Calculated properties

Q: What does SOGGA give for a (100) film of CoAu2Zn5 (about 8 Å thick (on the ordered crystal's own axes), with Ag for the outermost Au)?
A: The computed band gap is 0.0 eV.

Task: estimate the r2SCAN result for NbAu4 (space group No. 87).
Answer: computed band gap 0.0 eV

Task: estimate the PBEsol result for beta-RbCrCl3(100) (6.0 Å film) (remark: not the ground state).
Answer: computed band gap 0.2 eV

Q: What does HSE06 give for WPt4Cu3(100) (space group No. 139) (3.9 Å film)?
A: The computed band gap is 0.0 eV.

Task: estimate the HSE06 result for AgCo4MnSe8 (space group F-43m).
Answer: computed band gap 0.0 eV

Task: estimate the HSE06 result for CoPtCu(110) (space group No. 99) (3.8 Å film).
Answer: computed band gap 0.0 eV

Q: What does HSE06 give for the (110) surface of Sc8C2N3 (space group C2/m) (11.0 Å film)?
A: The computed band gap is 0.0 eV.

Task: estimate the HSE12s result for Mg2Pd4AuBi (space group No. 166).
Answer: computed band gap 0.0 eV

Task: estimate the r²SCAN+SOC result for Cd2Zn3S3Se2 (space group No. 44).
Answer: computed band gap 1.5 eV

Task: estimate the rMS-RPBEl result for Sc2Rh3Ga (space group No. 164).
Answer: computed band gap 0.0 eV

Task: estimate the HSE06 result for double perovskite Ba2YOsO6 (remark: not the ground state).
Answer: computed band gap 1.8 eV

Task: estimate the optB86b-vdW result for the (010) surface of IrSn4 (space group Ccce) (23.0 Å film).
Answer: computed band gap 0.0 eV
In experiments on bulk IrSn4 (I41/acd), the band gap is 0 eV (a metal, no gap).

Q: What does HSE06 give for Ga6P5Sb (space group No. 8)?
A: The computed band gap is 1.1 eV.

Task: estimate the TM result for the (010) surface of HfPt3Pd4 (space group Immm) (9.9 Å film).
Answer: computed band gap 0.0 eV

Q: What does HSEsol give for Sc8P4Se3S (space group No. 42)?
A: The computed band gap is 0.0 eV.

Q: What does GW (G0W0 from HSE06) give for chalcopyrite CuAlSe2 (space group I-42d)?
A: The computed band gap is 2.4 eV.
Experiment gives it a band gap of 2.67 eV (chalcopyrite).